Simulation summary

PBE predicts that tantalum substituting for zirconium in ZrCoNiSi2 (I-4m2, #119) (sublattice concentration 1/5) (remark: doubtful) has a total magnetic moment per cell of 2.373 μB.
PBEsol predicts that a neutral germanium vacancy defect (next to 2 Ge and 6 Pt) in Pt8Ge3Si5 (Pm, #6) (supercell size: 32 atoms) has a DOS near EF (about ±0.4 eV) of 0.256 states/eV per atom.
PBEsol predicts that HfGeO4 (I41/a) has a theoretical widest band gap in the vicinity of the Fermi level of 4.065 eV and a theoretical electronic gap between occupied and empty levels of 4.065 eV.
PBE gives niobium substituting for hafnium (site 1 of 3) in Hf3MoN4 (Pmn2_1, #31) (x_Nb = 16.7%) a DOS near EF (about ±0.4 eV) of 0.350 states/eV per atom.
PBEsol gives AlCu2GaO4 (P-3m1, #164) a unit-cell edge length a of 2.912 Å and a lattice parameter c of 11.37 Å.
MACE-MPA-0+D3(BJ) (machine-learned potential) predicts that Ge substituting for B in NaMgBO3 (C2/c) (1 in 6) has a substitution energy of 4.51 eV.
HSE06 predicts that a neutral chlorine vacancy defect in CsKTeCl6 (F-43m, #216) (supercell size: 36 atoms) (remark: doubtful) has a theoretical widest band gap in the vicinity of the Fermi level of 1.688 eV and a total magnetic moment per cell of 1 μB.
In experiments on Ge2SSe (alloy, Pnma), the ionisation energy is 5.6 eV (XPS). LAK gives a sheet of Ge2SSe (P21/m) (2 layers) an IP of 4.71 eV.
r2SCAN gives a (001) slab of MnNi2Ge2 (Cmcm, #63) (d_slab = 4.8 Å) (remark: doubtful) a vacuum work function of 5.00 eV.
PBE+D3(BJ) gives In5GaSe6 (Cm, #8) a hole conductivity effective mass (directional harmonic mean) of 0.121 m_0.
LDA predicts that a nanosheet of Sn3S2Se4 (Cm, #8) (1-layer) (remark: doubtful) has a CBM effective mass of 0.30 m_0.
RPBE predicts that a (11-20) slab of Cd5SSe4 (R3m, #160) (d_slab = 4.3 Å) (remark: doubtful: it includes the strain energy of another functional's geometry) has a surface energy of 0.18 J/m^2.
HSE06 predicts that ThTe2I2 (C2/m, #12) has a theoretical lowest direct bandgap of 1.535 eV.
PBEsol gives a nanosheet of ZrAsBr (P3m1, #156) (1-layer) a theoretical lowest direct bandgap of 1.734 eV.
PBE gives MgAg (R-3m, #166) a c-axis resistivity scaling figure of merit (ρ0λ) of 9.496 10⁻¹⁶ Ω m².
PBE predicts that a (11-20) slab of MgSiN2 (R3m, #160) (d_slab = 7.7 Å) has a surface energy of 0.96 J/m^2.
PBEsol gives LaYAl2O6 (R32) a theoretical bandgap energy of 4.56 eV.
LDA gives a nanosheet of rhombohedral Bi2Se3 (R-3m, #166) (1-layer) a cleavage energy Ecl of 0.29 J/m^2.
r2SCAN predicts that a (001) slab of InGaS3 (C2/m, #12) (d_slab = 7.0 Å) (remark: doubtful: a label or description may not fit the structure that was computed) has a film thickness t from the outermost nuclear positions of 7.121 Å.
WC gives Fe3Co2Ni (P2/m) a DOS near EF (about ±0.4 eV) of 0.977 states/eV per atom, a near-EF spin polarization of -55.55 % and a maximum atom-resolved spin moment of 2.657 μB.
PBE predicts that BiCrO3 (R32) has a CBM effective mass of 1.27 m_0.
LDA gives YAl2 (Fd-3m, #227) a DOS near EF (about ±0.4 eV) of 0.534 states/eV per atom.
PBE predicts that a (11-20) slab of BaHfO2 (R3m, #160) (d_slab = 3.7 Å) has a DOS near EF (about ±0.2 eV) of 0.673 states/eV per atom.
r2SCAN predicts that a (010) slab of MoP2 (Cmc2_1, #36) (d_slab = 5.6 Å) has a DOS near EF (about ±0.2 eV) of 0.493 states/eV per atom.
Experiment gives FeCO3 (R-3c) an ordered moment of 5 μB (calcite type, for Fe, neutron diffraction). SCAN gives calcite-type FeCO3 a DOS near EF (about ±0.4 eV) of 0.514 states/eV per atom, a near-EF spin polarization of -100 % and a maximum atom-resolved spin moment of 3.677 μB.
PBE+D3(BJ) gives TiSn2S4Se2 (Cm) a volume of 22.3 Å^3/atom.
PBE gives YAlIn2N4 (Cmmm) (remark: doubtful) a hole conductivity effective mass (directional harmonic mean) of 0.465 m_0.
LDA predicts that the (110) surface of RbAuO (I4/mmm) (14.0 Å film) has an IP of 3.40 eV.
RPBE gives the (11-20) surface of Zn2SSe (P3m1) (3.9 Å film) (remark: doubtful: it includes the strain energy of another functional's geometry) a surface energy of 0.14 J/m^2.
Measurements on Al0.75Ga0.25N (alloy, wurtzite, P63mc) find a band gap of 5.25 eV (film, 300 K, deep-UV photoluminescence). HSE06 predicts that carbon substituting for nitrogen (next to 6 Al) in Al3GaN4 (Pm-3m, #221) (sublattice concentration 1/16) has a theoretical widest band gap in the vicinity of the Fermi level of 2.518 eV, a theoretical electronic gap between occupied and empty levels of 0.000 eV and a maximum atom-resolved spin moment of 0.189 μB.
SevenNet-l3i5 (machine-learned potential) predicts that Sr2HfTiO6 (P4mm, #99) has a volume of 13.4 Å^3/atom.
PBEsol gives a nanosheet of WSeTe (remark: doubtful) an IP of 5.33 eV.